Within PBE0-1/3, Pb₂MoO₅ (No. 12) is found to have a calculated widest gap near the Fermi level of 5.357 eV and a calculated gap between filled and empty levels of 5.357 eV. In experiments on it, the band gap is 4.25 eV (single crystal, optical absorption edge).